C15 YIr2 [Fd-3m] by HSE => DOS within ~0.2 eV of EF 0.438 states/eV per atom
L12 Ni3Fe [Pm-3m, No. 221] by DFT-LDA => volume 10.3 Å³ per atom; vs expt.: volume 11.14 Å³/atom (diffraction)
KNaSe6At2 [R3, No. 146] by GGA-PBEsol => volume 38.5 Å³ per atom
CdGa2Te2Se2 [C2] by HSE => mass density 5.328 g/cc, mean distance to the closest neighbouring atom 2.528 Å, a-axis length 8.393 Å, unit cell dimension b 11.30 Å, unit cell dimension c 5.987 Å, lattice angle β of the conventional cell 133.1 degrees
LiThNTe [R-3m, No. 166] by optPBE-vdW => enthalpy of formation -1.54 eV atom⁻¹
Co2RhNi3Zn6 [Immm] by DFT-LDA => DOS within ~0.4 eV of EF 0.760 states/eV per atom
Sr2Ca3Bi2O2 [P-4m2] by HSE => mass density 5.254 g/cc, mean distance to the closest neighbouring atom 2.610 Å, a-axis length 4.933 Å, unit cell dimension c 9.683 Å, average distance from Sr to its 2 nearest neighbors 2.506 Å, average distance from Ca to its 2 nearest neighbors 2.411 Å
Hf3ZrO8 [P2/m, No. 10] by HSE => enthalpy of formation -3.70 eV atom⁻¹
MgScIrNi [F-43m, No. 216] by PET-OMat-S (machine-learned potential) => longitudinal wave velocity of the polycrystalline aggregate 4.705 km s⁻¹, polycrystalline shear wave velocity 2.365 km s⁻¹, Debye temperature ΘD from the average sound velocity 316.4 K
Ag2AsGaO4 [P-3m1, No. 164], in the unit cell of Ag2InGaO4 by HSE => lowest zone-centre optic mode frequency (negative when imaginary) -229.7 1/cm
Sr2Bi2O7 [Imma, No. 74] by r2SCAN+D3(BJ)+SOC => theoretical smallest direct gap 1.112 eV
CaMg2P2 [P-3m1, No. 164] by MGGAC => direction-averaged hole mass mh (harmonic mean) 0.430 m₀
BaGeS2 [Pm] by PBEsol+D3 => enthalpy of formation -1.50 eV atom⁻¹
ScCuPtSn [F-43m, No. 216] by GGA-PBEsol => bulk elastic modulus 139 GPa
K4H2ClBr [P2/m], at 6 GPa by r2SCAN+D3(BJ) => lowest zone-centre optic mode frequency (negative when imaginary) 43.22 1/cm, average high-frequency dielectric constant 2.703, orientationally averaged refractive index in the long-wavelength limit 1.644
MnSc2S2Se2 [P1] by DFT-LDA => volume 24.3 Å³ per atom
Rh4SiP [R-3m, No. 166] by r2SCAN+SOC => volume 14.2 Å³ per atom
GaPOS3 [P1, No. 1], uniaxial strain ε = +1.2% along [001] by mTASK => theoretical electronic band gap 4.43 eV
PtCu3 [Pm-3m, No. 221], at 3 GPa by GGA-PBEsol (remark: doubtful) => ⟨vF⟩ 5.577 10⁵ m/s
Hg4Zn3Se2Te5 [R3m] by PET-OMAD-S (machine-learned potential) => volume 30.1 Å³ per atom
AgAl [P4/mmm, No. 123] by r²SCAN => a-axis length 2.879 Å, unit cell dimension c 3.974 Å, mass density 6.796 g/cc, mean distance to the closest neighbouring atom 2.845 Å
MgPtPdSn [Pmmm, No. 47] by r²SCAN => mass density 10.97 g/cc, mean distance to the closest neighbouring atom 2.800 Å, a-axis length 3.487 Å, unit cell dimension b 4.383 Å, unit cell dimension c 4.403 Å, mean distance d_avg of the 12 nearest atoms from the Sn site 2.905 Å
HfCuGa [P-6m2, No. 187], in the unit cell of HfAuGa by HSE (remark: doubtful: it relaxed to a cell whose proportions differ from the given one's by over 8%) => DOS within ~0.4 eV of EF 0.298 states/eV per atom, maximum zone-centre phonon frequency ω_max of the modelled cell 195.6 1/cm
Zr2PtS4Se2 [P3m1, No. 156] by r2SCAN+D3(BJ) => theoretical smallest direct gap 1.114 eV